Calculated properties

Q: What does DFT (PBE) give for Ge9 Si7 (P3m1)?
A: The cell volume per atom is 22.1 Å^3/atom.

Task: estimate the DFT (r2SCAN) result for WZ InP.
Answer: cell volume per atom 25.7 Å^3/atom
Experiment gives InP (F-43m) a volume of 25.27 Å³/atom (diffraction).

Task: estimate the DFT-LDA result for Cs4HfSnCl12 (R-3m) (-3% biaxial strain in the (10-10) plane).
Answer: cell volume per atom 26.5 Å^3/atom

Task: estimate the DFT (PBEsol) result for Co1 O1 S1 Zn1 (P3m1) ((0001) in-plane biaxial strain of +1.2%).
Answer: cell volume per atom 14.8 Å^3/atom

Q: What does MACE-MPA-0 (machine-learned potential) give for C1 N2 Ta2 V1 (Pm)?
A: The cell volume per atom is 10.9 Å^3/atom.

Task: estimate the PET-OMat-S+D3(BJ) (machine-learned potential) result for Hf2 S6 Zr1 (C2/m) ((001) in-plane biaxial strain of +3%).
Answer: cell volume per atom 22.6 Å^3/atom

Task: estimate the PET-OMAD-S (machine-learned potential) result for Si6C5Ge (Cm) (-1.5% biaxial strain in the (010) plane).
Answer: cell volume per atom 11.4 Å^3/atom

Q: What does PET-OMat-S (machine-learned potential) give for Ba1 O6 Sr1 Ti2 (Cm)?
A: The cell volume per atom is 12.9 Å^3/atom.

Q: What does PW91 give for Ga1 In1 O3 (R3c) ((11-20) in-plane biaxial strain of -3%)?
A: The cell volume per atom is 11.2 Å^3/atom.
In the lab, unstrained Ga1 In1 O3 (P63/mmc) shows a volume of 11.42 Å³/atom (diffraction).

Q: What does PBE+U give for Ag1 Mn7 O12 Rh2 (C2)?
A: The cell volume per atom is 12.0 Å^3/atom.

Task: estimate the DFT (PBEsol) result for H3 Mg3 N1 (Pm-3m).
Answer: cell volume per atom 10.5 Å^3/atom

Q: What does MACE-MPA-0+D3(BJ) (machine-learned potential) give for Cd1 Ga2 S4 (Fd-3m)?
A: The cell volume per atom is 19.8 Å^3/atom.
Experimentally, Cd1 Ga2 S4 (I-4) has a volume of 22.37 Å³/atom (diffraction).